cobalt titanium fluoride (CoTiF₆) [#225] by MACE-MPA-0 (machine-learned potential) -> volume 15.2 Å³ per atom
lanthanum hafnium rhodium germanide (La₂HfRh₄Ge₃) [#115], biaxially strained by -2% in the (100) plane by PBEsol -> volume 18.4 Å³ per atom
La₂Zr₂O₇ (lanthanum zirconate) [#227], biaxially strained by +2% in the (001) plane by r²SCAN -> volume 14.7 Å³ per atom; vs experiment: unstrained La2Zr2O7 (Fd-3m): volume = 14.35 Å³/atom (diffraction)
A15 niobium-tin [#223], uniaxially strained by +2.4% along [001] by r²SCAN -> volume 18.8 Å³ per atom; vs experiment: unstrained Nb3Sn (Pm-3n): volume = 18.42 Å³/atom (diffraction)
intermetallic ZrPd₆Ga [#38], biaxially strained by +1.5% in the (001) plane by PBEsol -> volume 15.3 Å³ per atom
BaPbNCl [#25], at 1.5 GPa by r²SCAN -> volume 26.3 Å³ per atom
Pt7Ni [Fm-3m], -2% uniaxial strain along [111] by HSE06 (remark: doubtful) -> volume 14.8 Å³ per atom
zirconium molybdenum tin selenide (ZrMo₂SnSe₈) [#10], at 2 GPa by r2SCAN+rVV10 -> volume 22.2 Å³ per atom